{"formula": "B1 AgF", "xc": "DFT-PBE", "cell volume per atom [Å3/atom]": 16, "measured": "volume = 14.89 Å³/atom (diffraction)"}
{"formula": "CsZn4As3", "sg": "P4/mmm, no. 123", "xc": "DFT-r2SCAN", "cell volume per atom [Å3/atom]": 23, "measured": "volume = 23.08 Å³/atom (200 K, diffraction)"}
{"formula": "GaAlP2", "sg": "P3m1", "xc": "DFT-PBE", "cell volume per atom [Å3/atom]": 21}
{"formula": "Ga2AlN3", "sg": "P3m1", "case": "-2.4% uniaxial strain along [11-20]", "xc": "PET-MAD-S 1.6+D3(BJ) (machine-learned potential)", "cell volume per atom [Å3/atom]": 11}
{"formula": "BaSrZrHfO6", "sg": "Pmmm", "xc": "DFT-PBEsol", "cell volume per atom [Å3/atom]": 14}
{"formula": "CO2", "sg": "P63/mmc, no. 194", "xc": "DFT-PBEsol", "cell volume per atom [Å3/atom]": 10, "measured": "CO2 (Pa-3): volume = 14.82 Å³/atom (150 K, diffraction)"}
{"formula": "BaCuZrO4", "sg": "I4mm", "case": "at 4 GPa", "xc": "DFT-PBE", "cell volume per atom [Å3/atom]": 13}
{"formula": "SnPtTe4", "sg": "P2/m, no. 10", "case": "-3% biaxial strain in the (010) plane", "xc": "rev-vdW-DF2", "cell volume per atom [Å3/atom]": 27}
{"formula": "ScVSn2", "sg": "Pmn21, no. 31", "case": "no spin", "xc": "DFT-PBEsol", "cell volume per atom [Å3/atom]": 20}
{"formula": "ordered In0.75Ga0.125Al0.125N", "sg": "P3m1, no. 156", "xc": "MACE-MPA-0 (machine-learned potential)", "cell volume per atom [Å3/atom]": 15}
{"formula": "ordered Na0.5Li0.5Si", "sg": "Imm2, no. 44", "case": "at 1.5 GPa", "xc": "DFT-PBE", "cell volume per atom [Å3/atom]": 24}
{"formula": "hexagonal ZnTe", "sg": "P63mc, no. 186", "xc": "r2SCAN+D3(BJ)", "cell volume per atom [Å3/atom]": 28, "measured": "volume = 27.59 Å³/atom (diffraction)"}
{"formula": "Fe2CoNi2", "sg": "I4mm, no. 107", "case": "-1.2% uniaxial strain along [001]", "xc": "MEAM (force field)", "cell volume per atom [Å3/atom]": 11}
{"formula": "Hg2PCl", "sg": "P3m1", "xc": "PBE+D3(BJ)", "cell volume per atom [Å3/atom]": 28}
{"formula": "Ge3N4", "sg": "I-43d, no. 220", "xc": "DFT (LDA)", "cell volume per atom [Å3/atom]": 11}
{"formula": "Nb6BiSb", "sg": "Pm-3, no. 200", "case": "-1.5% biaxial strain in the (001) plane", "xc": "PET-OMAD-S (machine-learned potential)", "cell volume per atom [Å3/atom]": 18}
{"formula": "cubic LaFeO3", "sg": "Pm-3m, no. 221", "xc": "DFT-r2SCAN", "remark": "doubtful", "cell volume per atom [Å3/atom]": 12, "measured": "LaFeO3 (Pnma): volume = 12.10 Å³/atom (50 K, diffraction)"}
{"formula": "In2SbCl", "sg": "R-3m, no. 166", "xc": "PET-OMAD-S (machine-learned potential)", "cell volume per atom [Å3/atom]": 28}
{"formula": "L21 MnFe2Si", "case": "+1% uniaxial strain along [111]", "xc": "PET-OMat-S (machine-learned potential)", "cell volume per atom [Å3/atom]": 11, "measured": "unstrained MnFe2Si (Fm-3m): volume = 10.92 Å³/atom (diffraction)"}
{"formula": "ordered W0.75Mo0.25O3", "sg": "Amm2, no. 38", "xc": "DFT-PBE", "cell volume per atom [Å3/atom]": 14}
{"formula": "InBAs2", "sg": "R3m, no. 160", "xc": "DFT (LDA)", "cell volume per atom [Å3/atom]": 20}
{"formula": "Sn5ZnO6", "sg": "Pmm2", "case": "-2% uniaxial strain along [010]", "xc": "PET-OMat-S+D3(BJ) (machine-learned potential)", "cell volume per atom [Å3/atom]": 17}
{"formula": "Pt3S2Se4", "sg": "P3m1, no. 156", "case": "+1% biaxial strain in the (0001) plane", "xc": "PBE+D3(BJ)", "cell volume per atom [Å3/atom]": 19}
{"formula": "ordered CoNi3Si1.5Ge0.5", "sg": "P3m1, no. 156", "xc": "rSCAN", "cell volume per atom [Å3/atom]": 11}
{"formula": "ordered Na0.5Li0.5NbO3", "sg": "R3, no. 146", "xc": "DFT-PBEsol", "cell volume per atom [Å3/atom]": 11}
{"formula": "Hf3NbO8", "sg": "P2/m", "xc": "DFT-r2SCAN", "cell volume per atom [Å3/atom]": 12}
{"formula": "TiYTa2O8", "sg": "C2, no. 5", "xc": "DFT-r2SCAN", "cell volume per atom [Å3/atom]": 11}
{"formula": "LaCuPb", "sg": "P63/mmc, no. 194", "xc": "DFT-PBE", "cell volume per atom [Å3/atom]": 26}
{"formula": "CuBe4P3", "sg": "P-6m2, no. 187", "case": "at 1 GPa", "xc": "DFT-PBEsol", "cell volume per atom [Å3/atom]": 12}
{"formula": "1T-PtSe2", "case": "-3% biaxial strain in the (0001) plane", "xc": "PBE+D3(BJ)", "cell volume per atom [Å3/atom]": 19, "measured": "unstrained PtSe2 (P-3m1): volume = 20.18 Å³/atom (diffraction)"}
{"formula": "KBiHf2O6", "sg": "Amm2, no. 38", "case": "started as Amm2", "xc": "DFT-PBEsol", "cell volume per atom [Å3/atom]": 14}
{"formula": "VNbO4", "sg": "Cmmm, no. 65", "case": "spins alternating (010) planes", "xc": "DFT-PBEsol", "cell volume per atom [Å3/atom]": 11}